DFT results

| Crystal | Space group | Case | measured | Functional | Remark | Result |
|---|---|---|---|---|---|---|
| zinc sulfide (ZnS) | R3m, #160 | P substituting for S (site 1 of 4), 1 in 16 | - | PBE | doubtful: the moment doesn't fit the electron count, so bands are partly filled on this k-mesh | total spin moment ms of the cell 0.556 μ_B; largest atomic spin magnetic moment 0.124 μ_B |
| KInTe2 | I4/mcm, #140 | (101)-oriented surface, 8.5 Å film | - | HSE06@PBE | - | EA 3.18 eV |
| perovskite calcium titanate | Pnma, #62 | - | volume 11.18 Å³/atom (diffraction) | rigid-ion Morse (force field) | - | volume per atom 11.2 Å3/atom |
| YSc2Al2N5 | Immm, #71 | - | - | TPSS | doubtful: it includes the strain energy of another functional's geometry | enthalpy of mixing ΔH_mix from the Immm end members YSc4N5 and YAl4N5 104.4 meV atom⁻¹ |